| compound | space group | system | functional | remark | result | experiment |
|---|---|---|---|---|---|---|
| Cd2BiTaO6 | R-3, No. 148 | -2% (0001) biaxial strain | PBE | doubtful | hole effective mass (harmonic mean over directions) 0.679 m_e; strain energy 10.33 meV/atom | - |
| BaSr2P2O8 | R-3m, No. 166 | +3% (0001) biaxial strain | SevenNet-l3i5+D3(BJ) (machine-learned potential) | - | cell volume per atom 14.0 Å³ per atom | - |
| SnSiO4 | Cc, No. 9 | -0.5% [100] uniaxial strain | r2SCAN | - | electron effective mass 0.75 m_e | - |
| In2SeS | R3m, No. 160 | - | PET-OMat-S+D3(BJ) (machine-learned potential) | - | arithmetic mean of the Voigt and Reuss shear moduli 17.05 GPa; isotropic Young's modulus in the Voigt–Reuss–Hill (VRH) scheme 43.23 GPa; stiffness matrix element C11 76.72 GPa; stiffness matrix element C12 25.18 GPa; stiffness matrix element C13 14.25 GPa; stiffness matrix element C33 38.26 GPa | - |
| TaTiPd2Si4 | Pm, No. 6 | under 5 GPa pressure | PBE | - | longest Pd–X distance (X = first-shell neighbor) 2.643 Å; volumetric change -3.639 % | - |
| Hf3CN | R3m, No. 160 | - | PET-OMAD-S (machine-learned potential) | - | compression modulus 177 GPa | - |
| PbSrF4 | R-3m, No. 166 | - | PBEsol | doubtful | hole effective mass (harmonic mean over directions) 4.787 m_e | - |
| CdMg4O5 | I-4m2, No. 119 | +1.6% (001) biaxial strain | r2SCAN+rVV10 | - | strain energy 1.412 meV/atom; average of the two in-plane principal stresses (tension taken as positive) 1.137 GPa | - |
| Fe9PtPd2 | Cmmm | - | EAM (force field) | - | arithmetic mean of the Voigt and Reuss shear moduli 44.45 GPa; isotropic Young's modulus in the Voigt–Reuss–Hill (VRH) scheme 121.0 GPa; Poisson's ratio (Voigt–Reuss–Hill average) 0.361; vL (polycrystal) 4.493 km s⁻¹; transverse elastic wave velocity in the polycrystal 2.094 km s⁻¹; Debye temperature from elastic constants 303.0 K | - |
| RuCo2Si6 | I4/mmm, No. 139 | - | PET-OMat-S (machine-learned potential) | - | enthalpy of formation -0.38 eV/atom | - |
| AuCuSn8 | C222, No. 21 | +1% (001) biaxial strain | SevenNet-l3i5 (machine-learned potential) | - | strain energy 0.901 meV/atom; average of the two in-plane principal stresses (tension taken as positive) 0.561 GPa | - |
| In4PAs3 | P-43m | +1.6% uniaxial strain along [111] | r2SCAN | - | strain energy 2.158 meV/atom; uniaxial stress σ (positive in tension) 1.578 GPa | - |
| W2S3Se | P21/m, No. 11 | - | r2SCAN+rVV10 | doubtful: it includes the strain energy of another functional's geometry | ΔE vs. Pmm2 order -0.611 meV/atom | - |
| Y6ScAlN8 | C2/m, No. 12 | - | PET-MAD-S 1.6+D3(BJ) (machine-learned potential) | - | compression modulus 164 GPa | - |
| TiO2 | P42/nmc | - | LDA | - | cell volume per atom 9.3 Å³ per atom | TiO2 (P42/mnm): volume 10.41 Å³/atom (diffraction) |
| full-Heusler Co2FeSi | - | - | MACE-MPA-0 (machine-learned potential) | - | cell volume per atom 11.1 Å³ per atom | - |